First-principles data

formula  space group  case  functional  remark  result  experiment
GaAlP2  P-4m2  +2% biaxial strain in the (001) plane  PBEsol  -  elastic tensor component C13 59.09 GPa; elastic tensor component C33 114.5 GPa; elastic tensor component C44 62.75 GPa; energy difference ΔE with respect to the unstrained lattice 6.132 meV per atom; Poisson's ratio (Hill) 0.246; aggregate compressional wave velocity V_P 6.712 km s⁻¹  -
rock-salt CaSe  Fm-3m  -  PBEsol  -  B_0 52 GPa  bulk modulus = 52 GPa (298 K, isothermal)
Ca3NSb  Pm-3m  +2.4% uniaxial strain along [001]  HSE06  -  theoretical minimum direct energy gap 1.058 eV  -
Heusler AlAu2Sc  -  -  PBEsol  -  N(E) within ~0.2 eV of E_F 0.446 states/eV per atom; ⟨v_F⟩ 7.033 10⁵ m/s; G_VRH 25.69 GPa; Young's modulus (Voigt–Reuss–Hill average) 72.36 GPa; elastic tensor component C11 151.3 GPa; elastic tensor component C12 121.8 GPa  -
B1 lithium chloride  -  under biaxial strain of +3.6% in the (001) plane, other dimensions fixed  LDA  doubtful  hole effective mass (harmonic mean over directions) 1.123 m_0  -
CsCl-type CdSc  -  -  LDA  -  elastic tensor component C44 66.83 GPa; Poisson's ratio (Hill) 0.312; aggregate compressional wave velocity V_P 4.546 km s⁻¹; transverse sound velocity v_t of the polycrystalline aggregate 2.378 km s⁻¹; Debye temperature from elastic constants 290.6 K  -
Al3Ag  Pm-3m  -  EAM (force field)  -  cell volume per atom 16.7 A^3/atom  -
AlYNAs  P3m1  -  r2SCAN  -  theoretical energy gap 2.06 eV  -
rock salt calcium monosulfide  Fm-3m  +1.2% [001] uniaxial strain  GW (G0W0 from PBE)  -  theoretical minimum direct energy gap 4.963 eV  unstrained CaS (NaCl type, Fm-3m): smallest direct gap = 5.34 eV (single crystal, 2 K, direct gap at X point)
rock salt yttrium monoselenide  -  -  r2SCAN  without LO-TO splitting  ω_max(Γ) 207 cm-1  -
NbV2HfN4  P-6m2  -  PET-OMAD-S (machine-learned potential)  -  elastic tensor component C44 134.4 GPa; Poisson's ratio (Hill) 0.274; aggregate compressional wave velocity V_P 7.346 km s⁻¹; transverse sound velocity v_t of the polycrystalline aggregate 4.099 km s⁻¹; Debye temperature from elastic constants 638.8 K  -
NaCl-type calcium monotelluride  -  -  PBEsol  -  G_VRH 25.63 GPa; Young's modulus (Voigt–Reuss–Hill average) 63.54 GPa; elastic tensor component C11 94.61 GPa; elastic tensor component C12 13.74 GPa; elastic tensor component C44 18.72 GPa  -
La3YN  Pm-3m  -  r2SCAN  -  cell volume per atom 28.8 A^3/atom  -
dipotassium hexachlorotungstate  Fm-3m  -  r2SCAN  -  calculated density 3.377 g/cc; average nearest-neighbour interatomic distance 2.610 angstrom; lattice parameter along the a axis 9.774 angstrom; average of the 12 shortest interatomic distances from the K site 3.456 angstrom  a = 9.88 Å (K2PtCl6 type)
MoTaC2  P-3m1  -  PBEsol  -  Debye temperature from elastic constants 626.9 K  -
TaNbC  P3m1  -  PBEsol  -  elastic tensor component C13 139.2 GPa; elastic tensor component C33 481.7 GPa; elastic tensor component C44 103.3 GPa; orientationally averaged unscreened plasma frequency 2.962 eV; ω_p (basal plane) 2.878 eV; free-carrier plasma energy in the c direction 3.124 eV  -
fluorite cadmium difluoride  -  -  PBEsol  -  lowest zone-centre optic mode frequency (negative when imaginary) 218.0 cm-1; lattice thermal conductivity at room temperature, averaged over x, y and z 3.784 W m-1 K-1; isotropic average of the lattice thermal conductivity tensor at room temperature in the absence of isotopic disorder 3.792 W m-1 K-1  thermal conductivity = 4.3 W/(m K) (300 K)
chalcopyrite AlGaAs2  -  -  PBEsol  -  lattice parameter along the a axis 5.671 angstrom; c 11.35 angstrom; calculated density 4.488 g/cc; average nearest-neighbour interatomic distance 2.455 angstrom  -
CdBeSSe  R3m  -  PW91  -  hole effective mass (harmonic mean over directions) 0.388 m_0  -
fluorite-type silicon(IV) oxide  -  -  AM05  -  theoretical energy gap 1.95 eV  SiO2 (amorphous, fused silica): band gap = 9.0 eV (298 K)
alpha-ThSi2-type calcium disilicide  -  -  PBEsol  -  calculated density 2.666 g/cc; average nearest-neighbour interatomic distance 2.547 angstrom; lattice parameter along the a axis 4.219 angstrom; c 13.47 angstrom; d_min(Ca–any atom) 3.065 angstrom  density = 2.58 g/cm³ (α-ThSi2 type, high-pressure high-temperature synthesised form, X-ray diffraction), a = 4.283, c = 13.52 Å (tetragonal)
zinc-blende ZnS  F-43m  +6.75% shear strain between [001] and [110]  HSE06@PBE  -  theoretical energy gap 3.15 eV  unstrained ZnS (β, F-43m): band gap = 3.6 eV (0 K)
rock-salt ScSe  Fm-3m  -  PBE  -  cell volume per atom 20.6 A^3/atom  volume = 20.09 Å³/atom (diffraction)
beta-lead difluoride  -  -  PBEsol  doubtful  hole effective mass (harmonic mean over directions) 4.837 m_0  -